DFT results

Q: What does HSE06 hybrid DFT give for CdZnSSe (Pmm2)?
A: The theoretical band gap is 2.1 eV.
Experiment gives Cd0.5Zn0.5S0.5Se0.5 (wurtzite, P63mc) a band gap of 2.43 eV (film, 300 K, optical transmission).

Q: What does DFT-LDA give for MoGe2 (P6_222) ((0001)-plane biaxial strain: +0.75%)?
A: The theoretical band gap is 0.0 eV.
As measured, unstrained MoGe2 (phase not stated) has a band gap of 0 eV (metallic, no gap).

Task: estimate the HISS result for PdCo7Ge4 (P-3m1).
Answer: theoretical band gap 0.0 eV

Task: estimate the r2SCAN meta-GGA result for B1 InN.
Answer: cell volume per atom 13 Å^3/atom
When InN (P63mc) is measured, the volume is 15.39 Å³/atom (diffraction).

Q: What does r2SCAN meta-GGA give for Li2Au2SeS (C2/m) ((010)-plane biaxial strain: -0.5%) (remark: doubtful: two programs disagree under PBEsol)?
A: The theoretical band gap is 1.2 eV.

Q: What does DFT (PBEsol) give for ZnAl2B6 (P6/mmm)?
A: The cell volume per atom is 9 Å^3/atom.

Task: estimate the r2SCAN meta-GGA result for TiSnTaS6 (R3) ((0001)-plane biaxial strain: -0.8%).
Answer: theoretical band gap 0.0 eV

Q: What does MS2 give for Cu2CdSiSe3Te (Cm)?
A: The theoretical direct gap Eg,dir is 0.678 eV.